Computed values

WC run on zinc oxide (F-43m), -1.5% (110) biaxial strain finished: mean atomic volume = 11.6 Å³ per atom [expt.: unstrained ZnO (P63mc): volume = 11.90 Å³/atom (293 K, diffraction)]
r2SCAN meta-GGA run on RbAsF6 (R-3) finished: mean atomic volume = 15.0 Å³ per atom
PET-OMAD-S (machine-learned potential) run on TlGaBi2 (P4/mmm), -1% (001) biaxial strain finished: mean atomic volume = 27.6 Å³ per atom
PET-OMat-S (machine-learned potential) run on Cr2AlNbSe6 (R3), -0.75% (0001) biaxial strain finished: mean atomic volume = 20.8 Å³ per atom